Computed values

sphalerite zinc telluride, +3% uniaxial deformation along [110], cell otherwise fixed; PBE (remark: doubtful); mean electronic relative permittivity 9.358 [experiment: unstrained ZnTe (F-43m): electronic permittivity = 7.28]
monoclinic Mg2CdZnO4 (No. 6), (001) biaxial strain, ε = -2%; PBEsol (remark: doubtful); mean electronic relative permittivity 4.148; long-wavelength refractive index (mean over directions) 2.037
greenockite (cadmium sulfide), under 4 GPa pressure; PBEsol (remark: doubtful); mean electronic relative permittivity 6.207; long-wavelength refractive index (mean over directions) 2.491 [experiment: CdS (P63mc) at ambient pressure: electronic permittivity = 5.27 (298 K), refractive index = 2.48 (at 630 nm)]
4H-silicon carbide, (0001) biaxial strain, ε = +2.4%; PBEsol+D3(BJ); mean electronic relative permittivity 7.350 [experiment: unstrained SiC (4-layer polytype, P63mc): electronic permittivity = 6.78 (along c, fit to measured refractive indices)]
cubic magnesium oxide (MgO) (No. 225); LDA; mean electronic relative permittivity 3.212; long-wavelength refractive index (mean over directions) 1.792; birefringence (extraordinary less ordinary index) 0.000 [experiment: electronic permittivity = 2.95 (square of refractive index), refractive index = 1.736 (mean index)]
h-scandium nitride; PBE (remark: doubtful); mean electronic relative permittivity 8.057; long-wavelength refractive index (mean over directions) 2.838 [experiment: ScN (Fm-3m): electronic permittivity = 8.3 (film, spectroscopic ellipsometry), refractive index = 2.46]
rhombohedral cesium germanium bromide, (0001) biaxial strain, ε = +1%; PBE (remark: doubtful); mean electronic relative permittivity 4.008; long-wavelength refractive index (mean over directions) 2.002
trigonal TiSiC2 (No. 156); PBE (remark: doubtful); mean electronic relative permittivity 14.45; long-wavelength refractive index (mean over directions) 3.801
orthorhombic silver metasilicate (Ag2SiO3) (No. 63); PBEsol (remark: doubtful); mean electronic relative permittivity 4.588; long-wavelength refractive index (mean over directions) 2.142
wurtzite aluminum antimonide (No. 186); PBEsol (remark: doubtful); mean electronic relative permittivity 11.68 [experiment: AlSb (cubic, F-43m): electronic permittivity = 10.24]
trigonal InAl2N3 (No. 156); PBEsol (remark: doubtful); mean electronic relative permittivity 5.918
cesium silver antimony chloride double perovskite (No. 225), under +3.6% shear between [110] and [001]; PBEsol; mean electronic relative permittivity 4.846; long-wavelength refractive index (mean over directions) 2.201